Calculated properties

LuAgZnP2 (space group P3m1) | DFT (PBEsol) | lattice constant a: 4.001 Å | lattice constant c: 6.528 Å | density: 7.524 g/cm³ | mean distance to the nearest neighbour: 2.525 Å | shortest distance from Ag to its first shell of neighbours: 2.487 Å | longest distance from Ag to its first shell of neighbours: 2.850 Å
InPd₂BiSb₂ (indium palladium bismuth antimonide) (space group R3m) | PET-OMat-S (machine-learned potential) | lowest optical phonon at the zone centre (negative if imaginary): 40.37 cm⁻¹
MnTe (manganese telluride) (space group P6₃/mmc), sheared by +2.25% between the [112̄0] and [0001] axes | PET-OMat-S (machine-learned potential) (remark: doubtful: it relaxed to a cell whose proportions differ from the given one's by over 8%) | energy relative to the unstrained cell: 0.842 meV/atom | shear stress: 0.498 GPa
AlBN2 (space group R3m), +2% biaxial strain in the (0001) plane, other dimensions held | WC | electron effective mass: 0.42 electron masses
BaHCl (space group P6₃/mmc) | DFT (r2SCAN) | volume: 24 Å³ per atom; vs measured: BaHCl (P4/nmm): volume = 23.32 Å³/atom (diffraction)
NbWO₄ (niobium tungsten oxide) (space group Cmmm), (001) biaxial strain, ε = +1.6% | DFT (PBE) | mean in-plane stress, positive in tension: 8.010 GPa
ordered NiSi₀.₂₅Ge₀.₇₅ (space group Pm) | DFT (PBE) | density of states within about 0.2 eV of the Fermi level: 0.292 states/eV per atom
TaSiC₂ (space group P3m1) | PET-OMat-S (machine-learned potential) | formation energy: 0.0 eV per atom
ScSe (scandium selenide) (space group P3̄m1) | PBE+D3(BJ) | lattice constant a: 3.759 Å | lattice constant c: 21.29 Å | density: 4.740 g/cm³ | mean distance to the nearest neighbour: 2.654 Å | shortest distance from Se to its first shell of neighbours: 2.588 Å | longest distance from Se to its first shell of neighbours: 2.796 Å
RuCo₄Si₁₀ (ruthenium cobalt silicide) (space group I4/mmm), (001) plane strained biaxially by +2%, remaining dimensions unchanged | DFT (PBE) | mean distance to the nearest neighbour: 2.357 Å | shortest distance from Si to its first shell of neighbours: 2.344 Å | longest distance from Si to its first shell of neighbours: 2.724 Å
ScZnInO4 (space group R3m), +1% biaxial strain in the (0001) plane | DFT (PBEsol) | strain normal to the (0001) plane: -0.870 %
TiCrAlC (space group P3m1), +3% uniaxial strain along [0001], other dimensions held | SevenNet-0 (machine-learned potential) | energy relative to the unstrained cell: 8.535 meV/atom | uniaxial stress, positive in tension: 7.133 GPa